Computed values

Formula, Symmetry, Case, experiment, Theory, Remark, Result
Ti3ZrNb2N6, #156, -, -, r²SCAN, -, density of states within about 0.4 eV of the Fermi level 0.420 states/eV per atom
Nb4TaVC2N4, Cm, -1% uniaxial strain along [100], -, r²SCAN, -, "density of states within about 0.4 eV of the Fermi level 0.462 states/eV per atom; energy relative to the unstrained cell 1.657 meV/atom; uniaxial stress, positive in tension -4.940 GPa"
HfZrTi2Si2Ge2, #6, -2% biaxial strain in the (100) plane, -, GGA-PBEsol, -, density of states within about 0.4 eV of the Fermi level 0.383 states/eV per atom
Li7Sn2, #65, +0.5% uniaxial strain along [010], -, LDA+SOC, -, density of states within about 0.4 eV of the Fermi level 0.166 states/eV per atom
PdNi, #59, spins ferromagnetic, -, revPBE, -, density of states within about 0.4 eV of the Fermi level 1.465 states/eV per atom; spin polarisation near the Fermi level -67.45 %; largest spin moment on one atom 0.832 μB
Nb6AlSiC4, P-6m2, -, -, WC, -, density of states within about 0.4 eV of the Fermi level 0.379 states/eV per atom
Si7C4Ge3, #160, -, -, GFN1-xTB (tight binding), -, density of states within about 0.4 eV of the Fermi level 0.194 states/eV per atom
TaMoS2Se2, #156, +3% biaxial strain in the (0001) plane, -, r²SCAN, "doubtful: the average over energy may be far from the value at the Fermi level itself, and can even change the other way", density of states within about 0.4 eV of the Fermi level 0.355 states/eV per atom
Si7Ge3Sn4, #160, -, -, r²SCAN+SOC, doubtful, density of states within about 0.4 eV of the Fermi level 0.093 states/eV per atom
YFe3, #166, "+1.5% uniaxial strain along [0001], other dimensions held", "unstrained YFe3 (R-3m): ordered moment 1.77 μB (polycrystal, for Fe, 2 K, mean over Fe sites)", GGA-PBEsol, -, "density of states within about 0.4 eV of the Fermi level 1.041 states/eV per atom; spin polarisation near the Fermi level -11.40 %; largest spin moment on one atom 2.021 μB; energy relative to the unstrained cell 2.519 meV/atom; uniaxial stress, positive in tension 3.431 GPa"
Mo6PbS8, R-3, -1.2% biaxial strain in the (0001) plane, -, GGA-PBEsol, doubtful, density of states within about 0.4 eV of the Fermi level 0.456 states/eV per atom
HfZrTaNbS8, P2/m, -, -, PBE+D3(BJ), doubtful, density of states within about 0.4 eV of the Fermi level 0.369 states/eV per atom
Mn2PBr, #187, -, -, rev-vdW-DF2, -, density of states within about 0.4 eV of the Fermi level 0.749 states/eV per atom; spin polarisation near the Fermi level -55.44 %; largest spin moment on one atom 4.033 μB
Al3B5N8, P3m1, -, -, DFT-LDA, -, density of states within about 0.4 eV of the Fermi level 0.172 states/eV per atom
Ti2NbVO8, #47, -, -, GGA-PBE, -, density of states within about 0.4 eV of the Fermi level 0.417 states/eV per atom; spin polarisation near the Fermi level 60.05 %; largest spin moment on one atom 1.346 μB
Ta2WMoSi8, #35, -3% biaxial strain in the (100) plane, -, GGA-PBE, -, "density of states within about 0.4 eV of the Fermi level 0.229 states/eV per atom; energy relative to the unstrained cell 45.91 meV/atom; mean in-plane stress, positive in tension -18.55 GPa"
CoNi4Si10, #87, at 2.5 GPa, -, SCAN, -, density of states within about 0.4 eV of the Fermi level 0.197 states/eV per atom
NiAl5, #167, -, -, GGA-PBE, -, density of states within about 0.4 eV of the Fermi level 0.449 states/eV per atom
Ta5Pt3Si8, #6, -, -, r²SCAN, -, density of states within about 0.4 eV of the Fermi level 0.355 states/eV per atom
ZrTaWC3, #164, -, -, GGA-PBE, -, density of states within about 0.4 eV of the Fermi level 0.322 states/eV per atom
TaNb5C6, #155, at 3 GPa, -, r²SCAN, -, density of states within about 0.4 eV of the Fermi level 0.709 states/eV per atom
Ga2NSb, #8, -, -, GGA-PBEsol, -, density of states within about 0.4 eV of the Fermi level 0.197 states/eV per atom
Hf3Si3As8, #44, -, -, TPSS, -, density of states within about 0.4 eV of the Fermi level 0.380 states/eV per atom
Li2Zn2GaSb, #6, -, -, PBE+D3(BJ), -, density of states within about 0.4 eV of the Fermi level 0.179 states/eV per atom
hP12-WB2, #194, -, -, GGA-PBEsol, -, density of states within about 0.4 eV of the Fermi level 0.272 states/eV per atom
WAl4, #8, -1% biaxial strain in the (010) plane, -, GGA-PBE, doubtful, density of states within about 0.4 eV of the Fermi level 0.282 states/eV per atom
V3PdCd8, P4/mmm, -, -, r²SCAN, not the ground state, density of states within about 0.4 eV of the Fermi level 0.683 states/eV per atom; spin polarisation near the Fermi level 35.68 %; largest spin moment on one atom 2.894 μB
AlB5P6, Amm2, -, -, GFN1-xTB (tight binding), -, density of states within about 0.4 eV of the Fermi level 0.098 states/eV per atom
ZrTaNbN3, #38, +0.75% uniaxial strain along [100], -, GGA-PBE, -, density of states within about 0.4 eV of the Fermi level 0.323 states/eV per atom
Zr2TiVSi8, #3, -, -, GGA-PBE, -, density of states within about 0.4 eV of the Fermi level 0.312 states/eV per atom
NiFe2O4, #227, at 5 GPa, "NiFe2O4 (inverse spinel, Fd-3m) at ambient pressure: ordered moment 4.86 μB (for Fe, tetrahedral A site, neutron diffraction)", revTPSS, -, density of states within about 0.4 eV of the Fermi level 0.740 states/eV per atom; spin polarisation near the Fermi level -96.30 %; largest spin moment on one atom 1.290 μB
Ti3Nb2Al3, #193, -1.5% biaxial strain in the (10-10) plane, -, vdW-DF-C09, -, density of states within about 0.4 eV of the Fermi level 0.860 states/eV per atom